[r2SCAN meta-GGA] Hf4AlC2N(10-11) slab (P6_3/mmc): γ_surf = 2.18 J m⁻²
[HSEsol] Cu12TaNb3Te16 (I-43m): calculated energy band gap = 1.56 eV
[r2SCAN meta-GGA] Gd7TmMo12O48 (Cm): formation energy per atom = -2.70 eV per atom
[r2SCAN meta-GGA] Ti3Nb3Sn2 (R32): average energy of a set of vacancies = 1.94 eV
[r2SCANh] InGa8Al7As8P8 (P1): magnetic moment per atom = 0.00 Bohr magnetons per atom
[r2SCAN+rVV10] rock-salt CdTe(331) slab (Fm-3m): E_vac − EF = 5.14 eV [lab value: CdTe (F-43m): work function 5.5 eV (p-type, approximate)]
[r2SCAN meta-GGA] NaBa3Ir2O9 (P63/mmc): formation energy per atom = -1.98 eV per atom
[r2SCAN meta-GGA] y-Y2Si2O7: ε_STH − ε_VBM = 2.53 eV, self-trapped hole (STH) binding energy = 1.05 eV
[r2SCAN meta-GGA] rock-salt ZrAs: density = 6.78 g/cm³, crystal binding energy relative to isolated atoms = 5.55 eV per atom, total density of states (TDOS) at EF = 0.505 per eV per atom
[r2SCAN meta-GGA] Sc3As2Te (I4/mmm): cell volume per atom = 22.1 A^3/atom
[HSE06 hybrid DFT] MgZn3O4 (Pmc21): calculated lowest direct bandgap = 2.98 eV, density = 4.96 g/cm³, E_compound − E_competing phases = 20 meV atom⁻¹ [lab value: Mg0.25Zn0.75O (alloy, wurtzite, P63mc): band gap 3.8 eV (film, 300 K, optical absorption)]
[r2SCAN+rVV10] Cd3TeS2 (Cc): shear modulus = 15 GPa, Young's modulus = 42 GPa
[an estimate of Ce³⁺'s light (r2SCAN+U ΔSCF and a learned potential's force constants, scaled to measurement)] Ca2SiB2O7 (P-421m): predicted energy of the 5d–4f luminescence of Ce³⁺ = 3.40 eV
[r2SCAN meta-GGA] Ba5Co5O14 (P-3m1): magnetic moment per atom = 0.46 Bohr magnetons per atom
[RPBE] CaNiN(001) slab (P4_2/mmc): RPBE adsorption energy of H = 0.05 eV
[r2SCAN+U] ZnMnTi2O6 (R3): site magnetic moment (max.) = 4.15 Bohr magnetons, magnetization = 0.00 T, ferromagnetic stabilization energy relative to the lowest competing magnetic order = -2 meV per magnetic atom
[r2SCAN meta-GGA] Zr2GaN (P6_3/mmc), neutral point defect Va_Ga, Ga-rich: E_form = 2.82 eV
[r2SCAN meta-GGA] InTi3N2 (P63/mmc): density = 6.26 g/cm³, E_compound − E_competing phases = 19 meV atom⁻¹, crystal binding energy relative to isolated atoms = 5.78 eV per atom, total density of states (TDOS) at EF = 0.54 per eV per atom
[r2SCAN meta-GGA] β-Er2Si2O7: density = 5.97 g/cm³, E_compound − E_competing phases = -24 meV atom⁻¹ [lab value: density 5.78 g/cm³ (type C (monoclinic), powder, 293 K, pycnometer)]
[optB86b-vdW] Y2PtSe (R-3m): formation energy per atom = -1.52 eV per atom
[r2SCAN meta-GGA] Sc3S4 (C2/m), (31-1) surface: γ_surf = 0.56 J m⁻²
[r2SCAN meta-GGA] Co2Al5 (P63/mmc), interstitial F: binding energy of an extra fluorine atom to the host lattice = 1.94 eV, excess volume of the cell with one added F atom over the pristine cell = 9.1 Å^3, change in total magnetic moment of the cell on adding one F atom = 0.00 Bohr magnetons
[r2SCAN meta-GGA] Mg6Ni(21-1) slab (P-1), no spin: E_vac − EF = 3.82 eV
[an estimate of Ce³⁺'s light (PBEsol ΔSCF and a learned potential's force constants)] SrAl2Se4 (Cccm): estimated Stokes shift of the Ce³⁺ emission = 0.16 eV, estimated bandwidth of each component of the Ce³⁺ emission doublet at room temperature = 156 meV
[r2SCAN+rVV10] Mg3MoO6(21-34) slab (R-3): γ_surf = 1.38 J m⁻²
[rev-vdW-DF2] 2H-TaTe2(0001) slab (P6_3/mmc): E_vac − EF = 5.16 eV
[r2SCAN+U+rVV10] MnHAsO4·H2O (P21): incompressibility = 48 GPa
[r2SCAN meta-GGA] Hf2NiGa3 (Cm): shear modulus = 76 GPa, Young's modulus = 194 GPa
[r2SCAN meta-GGA] KY2CuS4 (Cmcm): magnetic moment per atom = 0.00 Bohr magnetons per atom
[r2SCAN meta-GGA] Zr4NiP (I422): density = 6.82 g/cm³, E_compound − E_competing phases = 33 meV atom⁻¹, crystal binding energy relative to isolated atoms = 5.88 eV per atom, total density of states (TDOS) at EF = 1.03 per eV per atom
[r2SCAN+rVV10] La2O (P4/mmm), (110) surface: E_vac − EF = 2.55 eV
[r2SCAN meta-GGA] LiTbSe2 (R-3m): cell volume per atom = 23.3 A^3/atom